Simulation summary

We ran PBE+D3(BJ) on substitutional I on the Se site (next to 1 Nb and 2 Ti) in TiNbSe$_2$Te$_2$ (space group Pm) (1 out of 8) and found that its density of electronic states g(E) within roughly 0.4 eV on either side of the Fermi level is 0.575 states/eV per atom. We ran PBE on P substituting for O in GeO2 (space group I41/amd) (1 in 20) and found that its net spin magnetization integrated over the cell is 1 μB and its largest on-site spin moment is 0.400 μB. We ran r²SCAN+rVV10 on the (100) face of Ti$_2$CSi (space group Pmn2$_1$) (d$_{slab}$ = 4.5 Å) (remark: doubtful: it includes the strain energy of another functional's geometry) and found that its E$_{surf}$ is 2.62 J m⁻². As measured, unstrained Zr0.5Ti0.5O2 (alloy, Pbcn) has a band gap of 3.65 eV (diffuse reflectance at room temperature). We ran PBEsol on ordered Zr$_{0.5}$Ti$_{0.5}$O$_2$ (space group I$\bar{4}$m2) (biaxially strained by -1% in the (001) plane) and found that its theoretical max. energy gap near E$_F$ is 2.322 eV and its theoretical HOMO-LUMO energy gap ΔE$_{HL}$ is 2.322 eV. We ran PBEsol on LiWO$_3$ (space group R$\bar{3}$c) and found that its lattice parameter a is 5.166 Å, its c lattice constant is 13.51 Å, its mass density is 7.617 g/cm^3, its average nearest-neighbour interatomic distance is 1.965 Å and its average bond length from Li to its 3 closest atoms is 2.047 Å. When the (010) face of ordered Sc$_{0.25}$Al$_{0.75}$N (space group Cm) (d$_{slab}$ = 8.0 Å) is calculated with optB88-vdW, the CBM depth below vacuum is 2.43 eV. We ran MACE-MPA-0 (machine-learned potential) on the (010) face of GaAl$_4$P$_4$As (space group Cm) (d$_{slab}$ = 7.9 Å) and found that its E$_{surf}$ is 0.77 J m⁻². When a neutral As interstitial in Al2PAs (space group R3m) (28-atom cell) is calculated with PBEsol (remark: doubtful), the net spin magnetization integrated over the cell is 0.381 μB and the largest on-site spin moment is 0.055 μB.